PBEsol run on fluorite-type CoSi2 in Fm-3m, +2.4% [111] uniaxial strain, lateral dimensions fixed (remark: without LO-TO splitting) finished: highest optical phonon frequency at Γ = 333 1/cm
PET-OMat-S (machine-learned potential) run on ZnMg3N in Pm-3m finished: V/N = 16 Å^3/atom
r2SCAN run on Fe2CoMn in C2/m finished: magnetic moment = 2.5 Bohr magnetons per atom
HSE06 run on CdC6 in P6/mmm (remark: doubtful: the k-mesh, or the interpolation on it, may be too coarse) finished: computed bandgap energy = 0.3 eV
r2SCAN run on PtIrMoW in Pmm2 finished: density of electronic states g(E) within roughly 0.2 eV on either side of the Fermi level = 0.473 states/eV per atom, ⟨vF⟩ = 5.717 10⁵ m/s
PBE0@PBE run on PbCl2, ultrathin sheet finished: computed smallest direct gap = 5.439 eV
PET-MAD-S 1.6 (machine-learned potential) run on V2NbMo2C5 in I4/mmm (remark: without LO-TO splitting) finished: highest optical phonon frequency at Γ = 654 1/cm
PBE run on GaSb finished: Hill shear modulus = 28.46 GPa, aggregate Young's modulus Y (VRH) = 70.73 GPa, elastic modulus C11 = 72.83 GPa, elastic modulus C12 = 32.25 GPa, elastic modulus C44 = 35.70 GPa, ν_VRH = 0.242; vs observed: shear modulus 35.4 GPa (zincblende, isotropic polycrystal average), Young's modulus 76 GPa (sphalerite), C11 88.49 GPa (zincblende, single crystal, 298 K), C12 41.2 GPa (single crystal, 298 K, adiabatic), C44 43.2 GPa (300 K), Poisson's ratio 0.3 (sphalerite)
LDA run on RuTiW2O8 in Pm, (001)-plane biaxial strain: +1.5% finished: computed bandgap energy = 0.0 eV
r2SCAN run on SnGe in R3m finished: V/N = 29 Å^3/atom
PBE run on CuCaOS in Pmmm, at a pressure of 20 GPa finished: a-axis length = 3.212 angstrom, unit-cell edge length b = 4.091 angstrom, lattice parameter c = 4.166 angstrom, theoretical density = 4.601 g/cc, average nearest-neighbor distance ⟨dNN⟩ = 2.194 angstrom, d_min(Ca–first shell) = 2.601 angstrom
PET-OMAD-S (machine-learned potential) run on WTiN in P4/nmm finished: lowest zone-center optical phonon frequency (negative if imaginary) = 87.31 1/cm
HSE06 run on Ga2PAs in Pmn21 finished: computed smallest direct gap = 1.841 eV; vs observed: GaP0.5As0.5 (alloy, F-43m): smallest direct gap 2.04 eV (polycrystal, 1e+17 carriers per cm³, 300 K, electroreflectance)
SCAN run on Al2GaYO6 in Cm (remark: doubtful: it includes the strain energy of another functional's geometry) finished: formation energy from the elements = -3.1 eV atom⁻¹
r2SCAN run on thortveitite-type Cd2As2O7 finished: computed smallest direct gap = 2.465 eV
PBEsol run on Ir finished: density of electronic states g(E) within roughly 0.2 eV on either side of the Fermi level = 0.911 states/eV per atom, ⟨vF⟩ = 7.894 10⁵ m/s, Hill shear modulus = 242.2 GPa, aggregate Young's modulus Y (VRH) = 602.0 GPa, elastic modulus C11 = 647.5 GPa, elastic modulus C12 = 261.2 GPa; vs observed: shear modulus 214 GPa, Young's modulus 527 GPa (fcc, 293 K, dynamic), C11 600 GPa (fcc, single crystal, 298 K), C12 242 GPa (fcc, 298 K)
PET-OMAD-S (machine-learned potential) run on SnGaCu6 in Pmm2, (001)-plane biaxial strain: +1.6% finished: V/N = 13 Å^3/atom
PBEsol run on TaW2Ti in Pmmm finished: theoretical density = 15.41 g/cc, average nearest-neighbor distance ⟨dNN⟩ = 2.744 angstrom, a-axis length = 3.160 angstrom, unit-cell edge length b = 4.486 angstrom, lattice parameter c = 4.534 angstrom, average of the 8 shortest interatomic distances from the Ti site = 2.754 angstrom
PBEsol run on hexagonal close-packed Ni finished: density of electronic states g(E) within roughly 0.2 eV on either side of the Fermi level = 1.987 states/eV per atom, spin polarization near the Fermi level = -82.92 %, maximum atom-resolved spin moment = 0.643 Bohr magnetons, E − E_bcc = -76.16 meV atom⁻¹; vs observed: Ni (fcc, Fm-3m): ordered moment 0.6 μB (for Ni, 0 K, neutron diffraction)
PBE0@PBE run on K2SbNbO6 in Pm, applied [100]–[010] shear of +3% finished: computed smallest direct gap = 4.014 eV
GLLB-SC run on příbramite (CuSbSe2) in Pnma, (001)-plane biaxial strain: +1.5% finished: effective mass of electrons = 0.37 mₑ
r2SCAN run on Al2NiHf in I4/mmm, at a pressure of 4.5 GPa finished: density of electronic states g(E) within roughly 0.2 eV on either side of the Fermi level = 0.603 states/eV per atom
PET-MAD-S 1.6 (machine-learned potential) run on SrCsF3 in R-3c finished: V/N = 22 Å^3/atom
PBEsol run on Sn2AuAg5 in Pm finished: V/N = 18 Å^3/atom